DFT results

Calculations on chalcopyrite ZnSiN2 with DFT-HSE06 yield a bulk modulus of 216 GPa.
Calculations on ordered W0.5Mo0.5O3 (R3m, no. 160) with revPBE0 yield a bulk modulus of 120 GPa.
With DFT-PBEsol, we obtain for WCu2Ni (Pmmm) a bulk modulus of 222 GPa.
When SnO2 (P42/mnm) is measured, the bulk modulus is 205 GPa. Calculations on SnO2 (Fddd, no. 70) with DFT-PBEsol yield a bulk modulus of 152 GPa.
With PET-OMAD-S (machine-learned potential), we obtain for In2GaBSb4 (Pmm2, no. 25) a bulk modulus of 52 GPa.
Calculations on KNa2Sb (R3m, no. 160) with PET-MAD-S 1.6 (machine-learned potential) yield a bulk modulus of 12 GPa.
With DFT-PBEsol, we obtain for IrPtGe (F-43m) a bulk modulus of 235 GPa.
Calculations on ordered Cs0.5Na0.5NbO3 (Pm, no. 6) with DFT-PBEsol (remark: doubtful: it relaxed to a cell whose proportions differ from the given one's by over 8%) yield a bulk modulus of 61 GPa.
With PET-OMAD-S (machine-learned potential), we obtain for WMo (Cmmm) a bulk modulus of 278 GPa.
With DFT-PBEsol, we obtain for Hg4Bi7Sb (P3m1, no. 156) a bulk modulus of 36 GPa.
Calculations on ordered BeMgSe0.5Te1.5 (P-4m2, no. 115) with DFT-PBEsol yield a bulk modulus of 49 GPa.
Calculations on BaSiS3 (C2/m, no. 12) with DFT-PBEsol yield a bulk modulus of 35 GPa.
As measured, MgSe (Fm-3m) has a bulk modulus of 62.8 GPa (powder, energy-dispersive X-ray diffraction under pressure). With DFT-r2SCAN, we obtain for rock-salt MgSe (Fm-3m) a bulk modulus of 67 GPa.
With DFT-PBEsol, we obtain for RbYO2 (R-3m, no. 166) a bulk modulus of 87 GPa.
Calculations on CaCu2Ga3 (P6/mmm, no. 191) with DFT-PBEsol yield a bulk modulus of 86 GPa.
Calculations on Ta2NbMo2Rh (I4/mmm, no. 139) with DFT-PBEsol yield a bulk modulus of 243 GPa.